Calculated properties

FeB in No. 62, (010) plane strained biaxially by +2%
functional: PET-OMat-S (machine-learned potential)
volume: 8.2 Å³/atom
measured: unstrained FeB (Pnma): volume 8.23 Å³/atom (300 K, diffraction)

ordered Si0.5Ge0.5 in No. 156
functional: PET-OMat-S (machine-learned potential)
volume: 22.0 Å³/atom

ordered TiTa1.5Nb1.5C2 in No. 156, under uniaxial strain of -1.5% in the [0001] direction
functional: PW91+SOC
remark: doubtful
density of states within about 0.4 eV of the Fermi level: 0.580 states/eV per atom

RuCo4Cu in No. 12, under uniaxial strain of +2.4% in the [100] direction
functional: GGA-PBEsol
density of states within about 0.2 eV of the Fermi level: 1.274 states/eV per atom
spin polarisation near the Fermi level: -33.51 %
largest spin moment on one atom: 1.544 μB

SnC in No. 186
functional: r2SCAN meta-GGA
lowest optical phonon at the zone centre (negative if imaginary): 78.20 cm⁻¹

GdRu2Zn10 in No. 63
functional: PBE+U
largest spin moment on one atom: 6.960 μB

ordered Hf0.75Zr0.25SiS in No. 107, +1.6% biaxial strain parallel to (100), zero out-of-plane strain
functional: CHGNet 0.3.0+D3(BJ) (machine-learned potential)
energy relative to the unstrained cell: 9.428 meV/atom
mean in-plane stress, positive in tension: 4.874 GPa

TiMnCuP in No. 141
functional: GGA-PBE
volume: 13.1 Å³/atom

ordered Hf0.5Ti0.5O2 in No. 5, (001) plane strained biaxially by +1%
functional: PET-OMat-S (machine-learned potential)
energy relative to the unstrained cell: 1.841 meV/atom
mean in-plane stress, positive in tension: 2.219 GPa

Sr2TiMnO6 in Fm-3m, +5.4% shear strain between [001] and [110]
functional: mBJ
magnetic moment: 0.30 μB/atom

Ti2GaSeS2 in No. 5
functional: GGA-PBEsol
shortest distance from Ga to its first shell of neighbours: 2.463 Å
longest distance from Ga to its first shell of neighbours: 2.657 Å

Zn6WTeN8 in No. 6, under uniaxial strain of +2.4% in the [001] direction
functional: GGA-PBEsol
lattice constant a: 5.313 Å
lattice constant b: 6.470 Å
lattice constant c: 5.785 Å
density: 6.812 g/cm³
mean distance to the nearest neighbour: 1.961 Å
shortest distance from N to its first shell of neighbours: 1.870 Å

ZrPt2NiGe4 in No. 6
functional: PET-OMat-S (machine-learned potential)
lowest optical phonon at the zone centre (negative if imaginary): 55.09 cm⁻¹

ScNbC2 in No. 166
functional: GGA-PBEsol
density of states at the Fermi level: 0.158 states/eV per atom
mean Fermi velocity: 5.493 10⁵ m/s

Al2SbBr in No. 187
functional: rev-vdW-DF2
volume: 29.4 Å³/atom

B2 MgAg in Pm-3m, -1.5% uniaxial strain along [110]
functional: GGA-PBE
density: 5.963 g/cm³
mean distance to the nearest neighbour: 2.868 Å
shortest distance from Mg to its first shell of neighbours: 2.868 Å
longest distance from Mg to its first shell of neighbours: 2.894 Å
mean transverse strain: 0.422 %
measured: unstrained MgAg (beta', Pm-3m): density 6.05 g/cm³ (single crystal, 250 K)